Mo2Sn3Ge [Fmm2, orthorhombic] by GGA-PBEsol => frequency of the lowest Γ-point optical mode (negative values denote imaginary frequencies) 106.3 cm^-1
CdI2-type GeI2 [P-3m1, trigonal] by LDA => volume 33.5 Å^3/atom; vs observed: GeI2 (P-6m2): volume = 32.94 Å³/atom (diffraction)
NaTe [C2/m, monoclinic] by B1WC => theoretical direct band gap 1.445 eV
MgCd3S2Se2 [R-3m, rhombohedral] by GGA-PBEsol => volume 20.4 Å^3/atom
Al5P2As2Bi [R3m, rhombohedral], (0001) biaxial strain, ε = -1% by GGA-PBEsol => mean density of states in a window of roughly ±0.2 eV centred on E_F 0.098 states/eV per atom, strain-induced change in total energy 2.046 meV per atom, avg. in-plane stress (+ = tension) -1.352 GPa
InSb [Cmcm, orthorhombic], (010) biaxial strain, ε = +2.4% by r²SCAN-L => mean density of states in a window of roughly ±0.4 eV centred on E_F 0.430 states/eV per atom, strain-induced change in total energy 6.384 meV per atom, avg. in-plane stress (+ = tension) 1.319 GPa
Li2TlAsBr6 [R-3], on the lattice of Li2TlSbBr6 by r²SCAN => frequency of the lowest Γ-point optical mode (negative values denote imaginary frequencies) 20.68 cm^-1
Ti2VC3 [Immm, orthorhombic] by LDA => mean density of states in a window of roughly ±0.2 eV centred on E_F 0.330 states/eV per atom